ordered BeZnS0.5Te1.5 (space group P-4m2), substitutional indium on the beryllium site (InBe), site fraction 1/8 | PET-OMat-S (machine-learned potential) | substitution energy: 0.88 eV
Ba2Sn2Sb3 (space group P-1), neutral Sn-on-Sb antisite (site 2 of 3), 28-atom cell, from the pure elements | rMS-RPBEl (remark: doubtful: it includes the strain energy of another functional's geometry) | energy of formation: 0.16 eV
tetragonal gadolinium orthoniobate, (001) surface, film thickness 11.0 Å | HSEsol | calculated bandgap energy: 5.22 eV [expt.: bulk GdNbO4 (monoclinic fergusonite, C2/c): band gap 4.93 eV (powder, UV-vis diffuse reflectance)]
Cr3GaHfSe8 (space group R3m), neutral hydrogen interstitial (H_i), vs. pure elements, 26 atoms/cell | r²SCAN+rVV10 (remark: doubtful: it includes the strain energy of another functional's geometry) | energy of formation: 0.86 eV
Ba2ScBiO6 (space group R-3), substitutional nitrogen on the oxygen site (NO), site fraction 1/18 | WC (remark: doubtful: it includes the strain energy of another functional's geometry) | substitution energy: 4.64 eV
Pt4NiGa (space group Cmmm), (100) surface, film thickness 7.8 Å | PBEsol+DMFT | largest lasting magnetic moment of any d shell in the paramagnetic regime: 0.632 μB | maximum short-time (τ = 0) d-shell moment: 1.066 μB | quasiparticle mass enhancement factor m*/m_b: 1.567
Y7Pd2Se2 (space group Imm2), neutral yttrium monovacancy (VY) (next to 2 Pd and 2 Se), calculated in a cell of 33 atoms | r²SCAN | D(E) averaged from about 0.4 eV below to about 0.4 eV above E_F: 0.830 states/eV per atom
Sc4Ag2ZnGa (space group R-3m), (11-20) surface, 7.1 Å film | HSE | calculated bandgap energy: 0.00 eV